Q: What does PBEsol give for cubic CrFe (Pm3̄m, cubic) (superlattice period 1 + 1)?
A: The V/N is 11 A^3/atom.

Task: estimate the PBE result for In2PAs (P-4m2).
Answer: V/N 28 A^3/atom

Q: What does r²SCAN+D3(BJ) give for trigonal TiSeS (P3̄m1, trigonal) (superlattice period 4 + 4)?
A: The V/N is 20 A^3/atom.

Q: What does LDA give for face-centered cubic Ir?
A: The V/N is 14 A^3/atom.
In the lab, it shows a volume of 14.15 Å³/atom (diffraction).

Q: What does r²SCAN give for orthorhombic TiNbTa₂Si₈ (C222, orthorhombic) (superlattice period 2 + 2)?
A: The V/N is 14 A^3/atom.

Q: What does PBEsol give for monoclinic In₂GaAlAs₂P₂ (Pm, monoclinic) (superlattice period 4 + 4)?
A: The V/N is 24 A^3/atom.

Task: estimate the PET-MAD-S 1.6 (machine-learned potential) result for trigonal HfZrCN (P3m1, trigonal) (superlattice period 1 + 1).
Answer: V/N 12 A^3/atom

Q: What does PBE give for NaAgAuAs (Amm2) (1 + 1 superlattice)?
A: The V/N is 21 A^3/atom.

Q: What does PBEsol give for tetragonal GeSi₂ (I4₁/amd, tetragonal)?
A: The V/N is 21 A^3/atom.

Task: estimate the revPBE result for tetragonal CdZnSe₂ (P4̄m2, tetragonal).
Answer: V/N 27 A^3/atom

Task: estimate the LDA result for TaWN (R3m) (1 + 1 superlattice).
Answer: V/N 12 A^3/atom

Q: What does PET-MAD-S 1.6 (machine-learned potential) give for tetragonal Mo₆IrPt (P4̄m2, tetragonal) (superlattice period 2 + 2)?
A: The V/N is 15 A^3/atom.

Q: What does PBEsol give for hexagonal Ni₂MnFe (P6̄m2, hexagonal) (superlattice period 2 + 2)?
A: The V/N is 10 A^3/atom.

Task: estimate the PBE result for tetragonal VW (P4/nmm, tetragonal) (superlattice period 2 + 2).
Answer: V/N 15 A^3/atom

Task: estimate the r²SCAN result for monoclinic Sn₂SiGe (P2/m, monoclinic) (superlattice period 1 + 1).
Answer: V/N 28 A^3/atom

Task: estimate the r²SCAN result for trigonal AlB₂N₃ (P3m1, trigonal).
Answer: V/N 7 A^3/atom

Q: What does optB88-vdW give for NiAs-type NiBi (P6₃/mmc, hexagonal)?
A: The V/N is 20 A^3/atom.

Q: What does PET-OMat-S (machine-learned potential) give for trigonal ZnHgS₂ (P3m1, trigonal)?
A: The V/N is 23 A^3/atom.

Q: What does r²SCAN give for tetragonal Ba₂F₂IBr (P4mm, tetragonal) (superlattice period 1 + 1)?
A: The V/N is 28 A^3/atom.

Task: estimate the PBE+D3(BJ) result for trigonal HfTiSe₂Te₂ (P3m1, trigonal).
Answer: V/N 25 A^3/atom

Task: estimate the PW91 result for cubic CaCl₂ (Fm3̄m, cubic).
Answer: V/N 25 A^3/atom
Experimentally, CaCl2 (Pnnm) has a volume of 28.09 Å³/atom (diffraction).

Task: estimate the SevenNet-l3i5 (machine-learned potential) result for tetragonal Zn₄S₂TeSe (P4̄m2, tetragonal) (superlattice period 2 + 2).
Answer: V/N 23 A^3/atom

Q: What does WC give for w-AlN?
A: The V/N is 10 A^3/atom.
Experimentally, it has a volume of 10.43 Å³/atom (diffraction).

Task: estimate the PET-OMat-S+D3(BJ) (machine-learned potential) result for paraelectric SbSI.
Answer: V/N 29 A^3/atom
Measurements on SbSI (Pnma) find a volume of 29.49 Å³/atom (diffraction).